Calculated properties

D022 VPt₃, (110)-layered antiferromagnetic order / DFT-PBEsol / volume 14.4 Å³/atom [experiment: VPt3 (I4/mmm): volume 14.36 Å³/atom (diffraction)]
trigonal VZrS₂Se₂ (P3̄m1) / DFT (LDA) / net magnetization 0.14 μ_B/atom
monoclinic ordered K₀.₅Rb₂.₅CuBr₂ (C2/m) / DFT (LDA) / conduction-band effective mass 0.63 m0
tetragonal LaNi₂S₄ (I4₁/a), spin-restricted / DFT-PBEsol / volume 18.5 Å³/atom
cubic BaSnHf₂O₆ (Fm3̄m) / SevenNet-l3i5 (machine-learned potential) / shear modulus (VRH average) 88.08 GPa / E_VRH 223.2 GPa / elastic tensor component C11 311.2 GPa / elastic tensor component C12 84.14 GPa / elastic tensor component C44 74.28 GPa / polycrystalline Poisson's ratio ν (Hill average) 0.267
tetragonal ZnZrO₃ (I4/mcm) / MACE-MPA-0 (machine-learned potential) / volume 13.0 Å³/atom
O1-NiO₂, under +2.25% shear between [112̄0] and [11̄00] / MACE-MPA-0+D3(BJ) (machine-learned potential) / strain energy Es 0.995 meV/atom / shear component of the stress tensor 1.312 GPa
rhombohedral LiSc₂NbO₆ (R3) / MACE-MPA-0 (machine-learned potential) / volume 12.0 Å³/atom
triclinic C₄H₁₂Br₆O₄Ta₂ (P1̄), -4.5% biaxial (001) strain at constant perpendicular cell length / HSE06+D3 / calculated minimum direct energy gap 3.631 eV / strain energy Es 6.868 meV/atom / average in-plane stress (tensile positive) -1.583 GPa
HfZrAg (I4mm) / DFT-PBEsol / heat of formation -0.13 eV per atom
L10 NiPt (P4/mmm), +1.2% biaxial strain in the (100) plane / EAM (force field) / volume 12.7 Å³/atom
orthorhombic EuI₂ (Pnma) / DFT-PBEsol / conduction-band effective mass 0.66 m0
tetragonal ZrIrGa₅ (P4/mmm) / DFT (LDA) (remark: doubtful: it includes the strain energy of another functional's geometry) / heat of formation -0.50 eV per atom
orthorhombic CuZnGa₂ (Cmcm), (010) biaxial strain, ε = -1% / HSE12+SOC / volume 15.5 Å³/atom
trigonal WCrSi₄C₆ (P3m1), (0001) biaxial strain, ε = +0.8% / PBEsol+DMFT / calculated band gap Eg 0.00 eV
rhombohedral ordered NaCdP₀.₅Sb₀.₅ (R3m) / PET-OMat-S (machine-learned potential) / volume 25.7 Å³/atom
CoAlGe (P4/nmm) / DFT-r2SCAN / net magnetization 0.20 μ_B/atom
TiCo2PtSi5 (P3m1) / DFT-r2SCAN / density 6.573 g/cm³ / ⟨dNN⟩ 2.324 Å / a 3.836 Å / lattice constant c 9.934 Å / mean Pt-site bond distance (CN = 8) 2.510 Å
trigonal ordered Hf₀.₈Ti₀.₂SSe (P3m1) / r2SCAN+D3(BJ) / heat of formation -1.65 eV per atom
Na3NbSe2Te2 (Fmm2) / DFT-r2SCAN / directional harmonic mean hole mass ⟨1/mh*⟩⁻¹ 0.517 m0
tetragonal Y₃Fe₂Au (P4/mmm), lattice fixed to that of Y₃Ru₂Au / DFT-HSE06 / calculated band gap Eg 0.00 eV
hexagonal Sc₂PtPdGa₂ (P6̄m2) / HSEsol / calculated band gap Eg 0.00 eV
tetragonal Sc₂Ti₂BiSb (I4mm) / PET-MAD-S 1.6 (machine-learned potential) / wavenumber of the lowest-lying optical phonon at the Brillouin zone centre (negative if imaginary) 69.15 cm⁻¹
cubic TaFe₂ (Fd3̄m) / rMS-RPBEl / density of states N(E) averaged over approximately EF ± 0.2 eV 0.856 states/eV per atom / electron spin polarization in an energy window around EF -35.38 % / maximum local spin moment 1.648 μB
hexagonal Zr₅Bi₄ (P6₃/mcm) / DFT-PBEsol / volume 23.2 Å³/atom
P (Pm-3m) / rev-vdW-DF2 / volume 14.6 Å³/atom [experiment: P (Cmce): volume 19.03 Å³/atom (293 K, diffraction)]
orthorhombic Nb₃B₄ (Immm), uniaxially strained by +1.2% along [100] / DFT-PBEsol / volume 10.4 Å³/atom [experiment: unstrained Nb3B4 (Immm): volume 10.97 Å³/atom (diffraction)]
Co3N (P6322) / DFT-PBEsol / density of states N(E) averaged over approximately EF ± 0.2 eV 1.204 states/eV per atom / electron spin polarization in an energy window around EF -42.99 % / maximum local spin moment 0.841 μB
orthorhombic Mo₂IrCo₂Pt₃ (Pmm2) / DFT-r2SCAN / bulk modulus B0 267 GPa
monoclinic ordered Hf₂.₅Zr₀.₅C (C2) / DFT-PBEsol / density of states N(E) averaged over approximately EF ± 0.2 eV 0.738 states/eV per atom
C2H14F4O5TeZr (P-1) / SevenNet-0+D3(BJ) (machine-learned potential) / bulk modulus B0 22 GPa
Pd2Cu7Sn3 (Imm2) / DFT-HSE06 / volume 14.8 Å³/atom